{"formula": "Sc3Fe7Ga2", "sg": "C2/m", "case": "neutral Fe vacancy (7-fold site), 36-atom cell", "xc": "DFT (r2SCAN)", "avg. 1NN radial relaxation around the defect (+ outward, − inward) [angstrom]": -0.003, "largest atomic shift in the host crystal [angstrom]": 0.191}
{"formula": "cobalt vanadium silicide Co2VSi2", "sg": "I4/mmm", "xc": "PBEsol+DMFT", "calculated VBM–CBM gap [eV]": 0.0}
{"formula": "intermetallic Ca8Y (001)", "sg": "I4/mmm", "case": "10.9 Å thick", "xc": "DFT (r2SCAN)", "avg. NN distance rNN [angstrom]": 3.759, "film thickness measured between the outermost atomic centers [angstrom]": 8.287, "min. internuclear distance [angstrom]": 3.642}
{"formula": "intermetallic Fe6Co2PdNi3", "sg": "P2/m", "case": "Ni_Fe⁰ (next to 3 Co, 4 Fe, 3 Ni and 2 Pd), 24-atom cell, chemical potentials of the pure elements", "xc": "hybrid DFT (HSE06)", "remark": "doubtful: it includes the strain energy of another functional's geometry", "formation enthalpy [eV]": -0.5}
{"formula": "intermetallic FeZn (110)", "sg": "P4/mmm", "case": "7.1 Å thick", "xc": "DFT (LDA)", "remark": "doubtful: it includes the strain energy of another functional's geometry", "specific surface energy [J/m²]": 2.1}
{"formula": "intermetallic Mg3RhCu2In3", "sg": "P-62m", "xc": "SOGGA", "remark": "doubtful", "mean density of states in a window of roughly ±0.2 eV centred on EF [states/eV per atom]": 0.360}
{"formula": "V9Cu", "sg": "Cmmm", "case": "(010) surface, 5.9 Å film", "xc": "hybrid DFT (HSE06)", "mean density of states in a window of roughly ±0.2 eV centred on EF [states/eV per atom]": 0.910}
{"formula": "francium yttrium lutetium sulfide Fr3YLu2S6", "sg": "C2/m", "xc": "PET-MAD-S 1.6+D3(BJ) (machine-learned potential)", "Voigt–Reuss–Hill shear modulus [GPa]": 25.93, "E_Hill [GPa]": 65.18, "frequency of the highest optical mode at Γ in the computed cell [cm^-1]": 271.8, "energy of mixing ΔE_mix (reference states: FrLuS2 and FrYS2, both in space group R-3m) [meV/atom]": 0.097, "polycrystalline Poisson's ratio ν (Hill average)": 0.257, "longitudinal wave speed cL in a polycrystal [km s⁻¹]": 3.555}
{"formula": "platinum gold antimonide Pt12AuSb3", "sg": "P4/mmm", "case": "V_Pt⁰ (site 1 of 5), 32-atom cell, chemical potentials of the pure elements", "xc": "DFT (r2SCAN)", "formation enthalpy [eV]": 0.8}
{"formula": "SrPO3F", "sg": "P2_1/c", "xc": "hybrid DFT (HSE06)", "calculated largest energy gap near the Fermi level [eV]": 7.433, "calculated E_gap (HOMO-LUMO) [eV]": 7.433}
{"formula": "yttrium carbide Y3C2", "sg": "R-3m", "case": "(11-20) surface plane, 5.4 Å thick", "xc": "r2SCAN+SOC", "specific surface energy [J/m²]": 1.6}
{"formula": "HfNb2WSi2", "sg": "Fmm2", "xc": "DFT (r2SCAN)", "mean density of states in a window of roughly ±0.4 eV centred on EF [states/eV per atom]": 0.613, "Voigt–Reuss–Hill shear modulus [GPa]": 109.9, "E_Hill [GPa]": 279.5, "polycrystalline Poisson's ratio ν (Hill average)": 0.272, "longitudinal wave speed cL in a polycrystal [km s⁻¹]": 5.841, "aggregate shear-wave velocity VS [km s⁻¹]": 3.269}
{"formula": "intermetallic Mg3La3Ir2Au", "sg": "P31m", "case": "Mg_Ir⁰, 27-atom cell, chemical potentials of the pure elements", "xc": "hybrid DFT (HSE06)", "remark": "doubtful: it includes the strain energy of another functional's geometry", "formation enthalpy [eV]": 2.3}
{"formula": "zinc telluride ZnTe", "sg": "P6_422", "case": "Hg_Zn, 8.33% Hg doping", "lab value": "undoped ZnTe (F-43m): band gap = 2.39 eV (2 K)", "xc": "hybrid DFT (HSE06)", "calculated largest energy gap near the Fermi level [eV]": 1.043, "calculated E_gap (HOMO-LUMO) [eV]": 1.043}
{"formula": "zirconium titanium nitride ZrTi2N4", "sg": "Cmcm", "case": "Ta_Ti, site fraction 1/12", "xc": "r2SCAN+rVV10", "mean density of states in a window of roughly ±0.4 eV centred on EF [states/eV per atom]": 0.067}
{"formula": "ordered Hg0.6Zn0.4Te", "sg": "C2", "xc": "SevenNet-l3i5 (machine-learned potential)", "frequency of the lowest Γ-point optical mode (negative values denote imaginary frequencies) [cm^-1]": 23.23}
{"formula": "Hf2CoNiSi2", "sg": "R3m", "xc": "HISS", "mean density of states in a window of roughly ±0.4 eV centred on EF [states/eV per atom]": 0.205, "spin polarisation near the Fermi level [%]": -92.14, "maximum spin magnetic moment on a single atom [μ_B]": 1.493}
{"formula": "intermetallic MgLa2Pt3Zn4", "sg": "P-4m2", "case": "Zn_i⁰, cell size N_atoms = 30", "xc": "DFT (r2SCAN)", "mean density of states in a window of roughly ±0.4 eV centred on EF [states/eV per atom]": 0.487}
{"formula": "Pd6TeS5", "sg": "R32", "xc": "DFT (r2SCAN)", "calculated VBM–CBM gap [eV]": 0.0}
{"formula": "Fe2Co2PtNi", "sg": "P-3m1", "case": "(10-10) surface, 3.5 Å film", "xc": "HSEsol", "mean density of states in a window of roughly ±0.2 eV centred on EF [states/eV per atom]": 0.357, "spin polarisation near the Fermi level [%]": -27.77, "maximum spin magnetic moment on a single atom [μ_B]": 3.372}
{"formula": "gamma-InSe", "case": "vanadium at the selenium position (site 1 of 2), site fraction 1/14", "lab value": "undoped InSe (rhombohedral, R3m): band gap = 1.32 eV (indirect)", "xc": "HLE16", "calculated largest energy gap near the Fermi level [eV]": 0.808, "calculated E_gap (HOMO-LUMO) [eV]": 0.808}
{"formula": "uranium nickel phosphide U2Ni12P7", "sg": "P-6", "case": "V_P⁰ (7-fold site), cell size N_atoms = 42", "xc": "DFT (LDA)", "mean density of states in a window of roughly ±0.4 eV centred on EF [states/eV per atom]": 1.063, "spin polarisation near the Fermi level [%]": 27.98, "net magnetic moment of the simulation cell (spin only) [μ_B]": 7.03, "maximum spin magnetic moment on a single atom [μ_B]": 1.370}
{"formula": "Ti3VC2N2", "sg": "P4/mmm", "case": "v_V⁰, 32-atom cell, chemical potentials of the pure elements", "xc": "DFT (PBEsol)", "formation enthalpy [eV]": 5.0}
{"formula": "ordered AlTeCl0.5I0.5", "sg": "Cm", "xc": "rVV10", "calculated largest energy gap near the Fermi level [eV]": 1.531, "calculated E_gap (HOMO-LUMO) [eV]": 1.531}
{"formula": "magnesium mercury zinc telluride MgHgZnTe3", "sg": "Cm", "case": "(010) surface plane, 4.5 Å thick", "xc": "PBEsol+D3", "valence band maximum below the vacuum level [eV]": 5.4}
{"formula": "calcium silver tin sulfide CaAg2SnS4", "sg": "I-42m", "case": "V_Ag⁰, 32-atom cell, chemical potentials of the pure elements", "xc": "r2SCAN+D3(BJ)", "formation enthalpy [eV]": 1.2}
{"formula": "intermetallic Fe3CoNi6", "sg": "P2_1/m", "xc": "WC", "mean density of states in a window of roughly ±0.4 eV centred on EF [states/eV per atom]": 0.855, "spin polarisation near the Fermi level [%]": -57.71, "maximum spin magnetic moment on a single atom [μ_B]": 2.823}
{"formula": "ordered V6Al0.5Ga0.5N", "sg": "R-3", "xc": "DFT (PBEsol)", "atomic volume [Å³ per atom]": 12}
{"formula": "ordered Cd0.8Hg0.2S0.2Te0.8", "sg": "R3m", "case": "Se_S, site fraction 1/4", "xc": "HISS", "calculated largest energy gap near the Fermi level [eV]": 1.075, "calculated E_gap (HOMO-LUMO) [eV]": 1.075}
{"formula": "SiGe2N4", "sg": "P2_1/m", "case": "Ga_Ge (site 2 of 2), site fraction 1/8", "xc": "DFT (r2SCAN)", "remark": "doubtful: the moment doesn't fit the electron count, so bands are partly filled on this k-mesh", "net magnetic moment of the simulation cell (spin only) [μ_B]": 0.877, "maximum spin magnetic moment on a single atom [μ_B]": 0.212}
{"formula": "intermetallic Zr2TiNi", "sg": "P4mm", "xc": "DFT (PBEsol)", "ΔEf [eV/atom]": -0.2}
{"formula": "intermetallic ScHfRhZn", "sg": "P4mm", "xc": "DFT (r2SCAN)", "calculated VBM–CBM gap [eV]": 0.0}